Computed values

formula & symmetry & case & measured & theory & remark & result \\
\hline
MnCdO$_2$ & R-3m, rhombohedral & biaxial ε$_∥$ = -2.4%, (0001) plane & - & AM05 & - & mean Fermi velocity 2.389 10⁵ m/s; largest spin moment on one atom 4.074 μB \\
TiTaRu2 & P4/mmm & -0.5% biaxial strain in the (001) plane & - & DFT (PBEsol) & - & mean Fermi velocity 3.475 10⁵ m/s; energy relative to the unstrained cell 0.707 meV/atom; mean in-plane stress, positive in tension -1.613 GPa \\
PdNi$_3$ & Pm-3m, cubic & in the PdPt$_3$ lattice & - & DFT (r2SCAN) & doubtful & mean Fermi velocity 2.045 10⁵ m/s \\
MnTe & P6$_3$/mmc, hexagonal & biaxial ε$_∥$ = +3%, (11-20) plane & MnTe (P63/mmc): ordered moment 4.62 μB (for Mn, at 2 K, by neutron diffraction, on a single crystal) & DFT (PBE) & - & mean Fermi velocity 3.295 10⁵ m/s; largest spin moment on one atom 3.895 μB \\